First-principles data

DFT-PBE gives Rb₃TiF₇ [P4/mbm] (-0.5% (001) biaxial strain) a unit-cell parameter a of 8.256 angstrom, a unit-cell edge length c of 6.068 angstrom, a density ρ of 3.511 g cm⁻³, an average nearest-neighbor distance ⟨dNN⟩ of 2.264 angstrom, a shortest Rb–neighbor distance in the first coordination shell of 2.824 angstrom and a distance from rubidium to the furthest atom in its first coordination sphere of 3.096 angstrom. In the lab, unstrained Rb3TiF7 (K3SiF7 type, P4/mbm) shows a = 8.202, c = 5.979 Å. In the lab, unstrained Rb3TiF7 (phase not stated) shows a density of 3.63 g/cm³. DFT-PBE predicts that NbWMo [Fmm2] has a D(E) averaged from about 0.2 eV below to about 0.2 eV above EF of 0.487 states/eV per atom and an avg. Fermi velocity vF of 8.042 10⁵ m/s. BLYP gives half-Heusler YNiBi [F-43m] a bulk modulus of 79 GPa. DFT-r2SCAN predicts that Al4Te2SeS [P3m1] (at 2 GPa) has a computed band gap of 1.0 eV. DFT (LDA) predicts that LiSbTe₂ [C2] (remark: doubtful: the gap is so narrow that the bands may be inverted) has a hole effective mass (harmonic mean over directions) of 0.220 m₀. DFT-PBEsol predicts that cubic perovskite SrNbO₃ [Pm3̄m] (at the lattice parameters of BaNbO₃) has a bulk modulus of 154 GPa. PET-MAD-S 1.6 (machine-learned potential) gives ordered CoP₀.₅As₀.₅ [Pmc2₁] (-1.2% (001) biaxial strain) a strain energy Es of 2.856 meV/atom and a mean biaxial stress (tension positive) of -3.168 GPa. PET-OMat-S (machine-learned potential) gives Zn6SeS2Te3 [P31m] a mean atomic volume of 25 Å3/atom. DFT-PBE gives wurtzite InP [P63mc] (remark: without LO-TO splitting) a highest optical phonon frequency at Γ of 314 cm^-1. Experiment gives InP (zinc blende (B3), F-43m) a highest zone-centre phonon of 306.9 cm⁻¹ (confocal micro-Raman). DFT-PBEsol predicts that CaZn₂P₂ [P3̄m1] (+0.75% (112̄0) biaxial strain) (remark: doubtful) has a static dielectric constant of 20. DFT (LDA) predicts that 2H-WSe2 [P63/mmc] (+3% biaxial strain in the (0001) plane) (remark: without LO-TO splitting) has a highest optical phonon frequency at Γ of 301 cm^-1. In the lab, unstrained WSe2 (P63/mmc) shows a highest zone-centre phonon of 310 cm⁻¹ (resonant Raman scattering). PBE0@PBE predicts that InGa₂Al₃N₆ [P3m1] (-3% strain applied along the [0001] axis) has a computed smallest direct gap of 3.311 eV.